Calculated properties

## CaYAl6 (P4/mmm), spin-orbit: if heavy
DFT-r2SCAN results
electrical resistivity of a square nanowire 8 nm wide at 300 K (r2SCAN, with any SOC correction): 29.9 μΩ·cm

## B5CN4 (Pmma)
DFT-r2SCAN results
enthalpy of formation: -1.0 eV atom⁻¹

## iron cobalt phosphide FeCoP2 (P2_1/c)
r2SCAN+DMFT at 600 K with no U on the anions and a fixed double counting results
visible light transmittance of a 10 nm metal film (DMFT): 27 %
E_g from paramagnetic DMFT optics: 0.0 eV
conductivity spectral weight from 0 to 0.5 eV in DMFT, normalised to its band-theory value: 96 %
α(5000 nm) from DMFT: 8.7 per μm
reflectance at a wavelength of 5000 nm from dynamical mean-field theory: 55 %
solar-weighted absorptance of a smooth, flat surface from dynamical mean-field theory: 51 %

## zirconium niobium nitride Zr5NbN6 (C2/m), NSP calculation
DFT-r2SCAN results
V/N: 12 Å3/atom

## NiPd3O8 (P-3m1)
DFT-HSE06 results
calculated electronic band gap: 2.5 eV

## PtP2 (R-3m), (01-12) surface
r2SCAN+D4 results
surface energy γ: 1.2 J/m²

## TiTaNb2C2N2 (R-3m)
DFT-r2SCAN results
total magnetic moment per atom: 0.0 Bohr magnetons per atom

## Ca3YCoHf5Ti5SnO28 (P1)
the Bethe-Salpeter equation (on r2SCAN's bands) results
BSE binding energy of the lowest singlet exciton: 1.828 eV
energy spacing from the lowest singlet exciton (S_1) to the first nondark one: 763 meV
singlet–triplet energy gap ΔE_ST: 677.0 meV

## CuGaOS (P2_1/c)
the Bethe-Salpeter equation for an X-ray absorption spectrum (on r2SCAN's bands) results
BSE absorption cross-section at the first O K-edge peak: 2.25 Mb

## ScWC2 (I41/amd)
DFT-PBEsol results
density: 9.78 g/cc
energy relative to competing phases: 28 meV per atom
N(E_F): 0.24 per eV per atom

## Mo2Tc (I4/mmm)
DFT-r2SCAN results
rms Fermi velocity: 7.01 10⁵ m/s

## LiCuMgGeTe4 (I-4)
Meep, on r2SCAN with the gap of HSE06 results
248 nm extinction ratio as a wire-grid polarizer: 45.0 dB
pass-axis transmittance of the wire grid at 248 nm: 42 %

## PdPtP4 (P21/c)
r2SCAN+rVV10 results
shear modulus μ: 117 GPa
Young's modulus: 288 GPa

## dicalcium plumbide (Pnma)
DFT-HSE06 results
calculated electronic band gap: 0.4 eV
experiment: band gap 0.46 eV (temperature dependence of resistivity)

## uranium molybdenum carbide U2Mo2C3 (C2/m)
DFT-r2SCAN results
total magnetic moment per atom: 0.0 Bohr magnetons per atom

## Be2TiGeN4 (Pmn2_1), temperature: 300, grain: 20
Boltzmann equation in PET-MAD, on a structure that the potential relaxed and DFT didn't results
relative weight of the Wigner coherence term in κ_lat at 300 K (BTE with an ML interatomic potential): 0.76 %
relative weight of the four-phonon channel in the scattering of phonons that carry heat, from MLIP-based Boltzmann transport at 300 K: 2.1 %
phonon mean free path at which the normalized cumulative κ_L reaches 0.5 (BTE with an MLFF, T = 300 K): 91.7 nm
BTE-calculated a-axis lattice thermal conductivity κ_L at T = 300 K using a machine learning potential (MLP): 39.47 W/(m·K)
κ_L along b at 300 K (BTE, MLIP): 29.42 W/(m·K)
κ_L,c(300 K) from MLIP + phonon BTE: 31.41 W/(m·K)